Simulation summary

We ran DD-RSH-CAM on C10H2F4O2S (P-1) and found that its computed band-gap energy is 6.1 eV.

We ran MVS on hcp argon and found that its computed band-gap energy is 10.4 eV. Experiment gives Ar (solid, Fm-3m) a band gap of 14.17 eV (Wannier exciton series limit, exciton absorption spectra).

When Ge2La3Sn4 (C2/m) (constrained to the La3Al4Ge2 lattice) is calculated with OFR2, the computed band-gap energy is 0.0 eV.

We ran HSE06+D3(BJ) on ReS6V2 (Cm) (+1.5% [010] uniaxial strain) and found that its computed band-gap energy is 0.0 eV.

We ran optPBE-vdW on Cu4NiPt2 (R3m) and found that its computed band-gap energy is 0.0 eV.

When α-PbO2-type germanium oxide (-2% biaxial strain parallel to (010)) is calculated with LDA, the computed band-gap energy is 1.9 eV. In experiments on unstrained GeO2 (rutile, P42/mnm), the band gap is 4.6 eV (single crystal, spectroscopic ellipsometry).

When Y2S3 (Fddd) is calculated with HSE06, the computed band-gap energy is 2.7 eV. Measurements on Y2S3 (monoclinic, P21/m) find a band gap of 2.58 eV.

When C6H20Cl2N2O10 (C2/c) (under 3 GPa) is calculated with PBE0-1/3, the computed band-gap energy is 9.7 eV.

We ran TASK on BiPTe3 (R3m) and found that its computed band-gap energy is 0.7 eV.

When Mn5Pt (Cmmm) (strained +2.25% in shear between [001] and [100]) is calculated with HSE06, the computed band-gap energy is 0.0 eV.

When C16H20S2 (P-1) (under 1 GPa) is calculated with r²SCAN+D3(BJ), the computed band-gap energy is 2.6 eV.

We ran HSE06 on C3N3Ta4V2 (P3m1) and found that its computed band-gap energy is 0.0 eV.

When In7GaN5Sb3 (R3m) is calculated with vdW-DF, the computed band-gap energy is 0.0 eV.

We ran HSE06 on Mg3Cd2HgTe6 (Cm) (-1.5% uniaxial strain along [100]) and found that its computed band-gap energy is 1.8 eV.

We ran HSE06 on Sc4CuAuAg6 (I4mm) and found that its computed band-gap energy is 0.0 eV.

We ran HSE06 on NiPdZr2 (Pmc2_1) and found that its computed band-gap energy is 0.0 eV.

When 211 MAX phase AlCTi2 (+1.5% biaxial strain parallel to (10-10)) is calculated with PBEsol, the computed band-gap energy is 0.0 eV. As measured, unstrained AlCTi2 (MAX phase, P63/mmc) has a band gap of 0 eV (a metal, no gap).

When LaMg2Si2 (P4/mmm) is calculated with TASK, the computed band-gap energy is 0.0 eV.

When MgO4Sn2Zn (Imm2) is calculated with GW (G₀W₀@HSE06), the computed band-gap energy is 3.0 eV.

We ran optB88-vdW on BaLaAlO4 (I4mm) (on the lattice of BaLaFeO4) and found that its computed band-gap energy is 3.1 eV.

We ran MGGAC on carbon ditelluride (P4_2/mnm) and found that its computed band-gap energy is 1.1 eV.

We ran r²SCAN on dinickel germanide (P4/nmm) (+1% biaxial strain parallel to (001)) and found that its computed band-gap energy is 0.0 eV.

We ran HSE06 on MgPb2Se4Zn (Pm) (constrained to the Pb2CdZnSe4 lattice) and found that its computed band-gap energy is 2.3 eV.

We ran PBEsol+D3(BJ) on BeAs2 (C2/c) (+1.6% biaxial strain in the (001) plane) and found that its computed band-gap energy is 0.3 eV.

When Ta2Ti3 (C2/m) is calculated with BEEF-vdW, the computed band-gap energy is 0.0 eV.

We ran WC on trimanganese silicide (Pm-3n) (constrained to the Mo3Si lattice) and found that its computed band-gap energy is 0.0 eV. When unstrained Mn3Si (Fm-3m) is measured, the band gap is 0 eV (a metal, no gap).

When ordered Ni3Si0.5Ge0.5 (P4/mmm) (-2% [100] uniaxial strain) is calculated with HSE06, the computed band-gap energy is 0.0 eV.

We ran r²SCAN50 on chalcopyrite zinc silicon diphosphide (I-42d) and found that its computed band-gap energy is 4.1 eV. Experiment gives ZnSiP2 (I-42d) a band gap of 2.07 eV (experimental pseudodirect gap quoted from Landolt-Börnstein).

We ran WC on B-Ta2O5 (C2/c) (+0.75% uniaxial strain along [100]) and found that its computed band-gap energy is 3.0 eV. Experimentally, unstrained Ta2O5 (phase not stated) has a band gap of 4.0 eV.

When a sheet of SnCdSe2 is calculated with r²SCAN, the computed band-gap energy is 0.8 eV.

We ran DSH on digallium pentatelluride (I4/m) (+3% [100] uniaxial strain) and found that its computed band-gap energy is 1.8 eV. Experiment gives Ga2Te5 (I4/m) a smallest direct gap of 1.36 eV (film, optical absorption corrected for scattering).

We ran rVV10 on C6H9N3S2 (P2_1) (under 1 GPa) and found that its computed band-gap energy is 1.8 eV.